Calculated properties

crystal	space group	case	expt.	functional	result
MnFeGe2	P6/mmm	-	-	PET-OMat-S (machine-learned potential)	formation energy from the elements -0.15 eV/atom
ordered Sn₀.₅Ge₀.₅S₀.₂₅Se₀.₇₅	Pm	at p = 3 GPa	-	r2SCAN+rVV10	longest center-to-vertex distance in the Sn coordination polyhedron 2.742 Å; relative volume change -7.812 %
Sc2InGaS6	P-6m2	-	-	DFT (PBEsol)	calculated band-gap energy 0.18 eV
AuLi5Cl6	R3	-1.2% uniaxial strain along [0001]	-	DFT (PBE)	average electron effective mass 0.60 mₑ
KCrF3	C2/m	-	ordered moment 3.34 μB (for Cr, at 10 K, by neutron diffraction, on a polycrystal)	DFT (PBE)	largest atomic spin magnetic moment 3.693 μB
L12 TiPt₃	-	-	-	DFT (LDA)	elastic constant C44 162.5 GPa; Poisson's ratio (Voigt–Reuss–Hill average) 0.301; longitudinal wave velocity of the polycrystalline aggregate 5.034 km/s; polycrystalline transverse sound velocity 2.687 km/s; Θ_D (elastic) 366.2 K
monoclinic In₂Ge₂O₇	-	uniaxial strain ∥ [001]: -1.5%, transverse dimensions constant	-	DFT (PBEsol)	⟨d_NN⟩ 1.817 Å; shortest Ge–neighbor distance in the first coordination shell 1.729 Å; longest center-to-vertex distance in the Ge coordination polyhedron 1.761 Å
fluorite-type CoSi₂	-	-	volume 12.87 Å³/atom (diffraction)	GFN1-xTB (tight binding)	volume per atom 13.7 Å³ per atom